Computed values

Task: estimate the PBEsol result for BeZnGe2N4 (I-4, No. 82).
Answer: frequency of the lowest Γ-point optical mode (negative values denote imaginary frequencies) 197.3 cm-1, ⟨ε_∞⟩ 5.704, n_∞ (orientational average) 2.388 and birefringence (n_e − n_o) 0.029

Q: What does HSE06 give for Ti2Nb2N3 (I4/mmm)?
A: The frequency of the lowest Γ-point optical mode (negative values denote imaginary frequencies) is 134.1 cm-1.

Task: estimate the PBEsol result for CaPdCuGa2 (I-4m2, No. 119).
Answer: frequency of the lowest Γ-point optical mode (negative values denote imaginary frequencies) 54.25 cm-1

Task: estimate the PBEsol result for CrPb4 (Im-3m) (remark: not the ground state).
Answer: frequency of the lowest Γ-point optical mode (negative values denote imaginary frequencies) -34.09 cm-1

Q: What does r2SCAN give for SrLu2S2H4 (I4/mmm, No. 139) (+1% [100] uniaxial strain)?
A: The frequency of the lowest Γ-point optical mode (negative values denote imaginary frequencies) is 69.74 cm-1.

Task: estimate the PET-MAD-S 1.6 (machine-learned potential) result for ZnSnPAs (I212121, No. 24).
Answer: frequency of the lowest Γ-point optical mode (negative values denote imaginary frequencies) 78.94 cm-1, direction-averaged lattice contribution to the thermal conductivity at 300 K 22.62 W/(m·K) and isotopically pure lattice thermal conductivity κ_pure at 300 K, averaged over x, y and z 23.47 W/(m·K)
As measured, ZnSnPAs (alloy, I-42d) has a thermal conductivity of 2.3 W/(m K) (300 K, flash thermal diffusivity).

Q: What does PBEsol give for CsNaLiTaS4 (I-4, No. 82) (pressure: 4 GPa)?
A: The frequency of the lowest Γ-point optical mode (negative values denote imaginary frequencies) is 45.81 cm-1, the ⟨ε_∞⟩ is 4.753, the n_∞ (orientational average) is 2.180 and the birefringence (n_e − n_o) is 0.044.

Task: estimate the PBEsol result for Ru5NiAl6 (P4/mmm, No. 123).
Answer: frequency of the lowest Γ-point optical mode (negative values denote imaginary frequencies) 71.90 cm-1, phonon resistivity ρ_ph perpendicular to c at T = 300 K 8.859 μΩ-cm, phonon-induced electrical resistivity in the c direction at 300 K 18.61 μΩ-cm, λ_e-ph 0.328 and mean free path of electrons at 300 K 8.480 nm

Q: What does r2SCAN+rVV10 give for PdAlF6 (C2/m, No. 12)?
A: The frequency of the lowest Γ-point optical mode (negative values denote imaginary frequencies) is 98.43 cm-1.

Q: What does PET-OMat-S (machine-learned potential) give for LaSH (P-6m2, No. 187)?
A: The frequency of the lowest Γ-point optical mode (negative values denote imaginary frequencies) is 192.1 cm-1.

Task: estimate the PBEsol result for Li2MgCdSb2 (P-4m2, No. 115).
Answer: frequency of the lowest Γ-point optical mode (negative values denote imaginary frequencies) 56.63 cm-1

Task: estimate the PBEsol result for Ge5SSe2Te2 (R3m) (+1% biaxial strain in the (0001) plane).
Answer: frequency of the lowest Γ-point optical mode (negative values denote imaginary frequencies) 28.68 cm-1

Task: estimate the PBEsol result for LaTi2Ga4 (I4/mmm).
Answer: frequency of the lowest Γ-point optical mode (negative values denote imaginary frequencies) 102.8 cm-1

Task: estimate the PBEsol result for In3AlPSb3 (P3m1, No. 156) (remark: metallic, and in good metals electrons carry most of the heat; the lattice part leaves out scattering by electrons, so may be too high).
Answer: frequency of the lowest Γ-point optical mode (negative values denote imaginary frequencies) 25.99 cm-1, direction-averaged lattice contribution to the thermal conductivity at 300 K 4.923 W/(m·K), lattice thermal conductivity perpendicular to the c axis at 300 K 5.401 W/(m·K), lattice contribution to the c-axis thermal conductivity at 300 K 3.966 W/(m·K) and isotopically pure lattice thermal conductivity κ_pure at 300 K, averaged over x, y and z 4.935 W/(m·K)

Q: What does HSE12 give for NbOsSb (F-43m, No. 216)?
A: The frequency of the lowest Γ-point optical mode (negative values denote imaginary frequencies) is 199.6 cm-1.

Task: estimate the PET-MAD-S 1.6 (machine-learned potential) result for VTa2N3 (R32).
Answer: frequency of the lowest Γ-point optical mode (negative values denote imaginary frequencies) 208.4 cm-1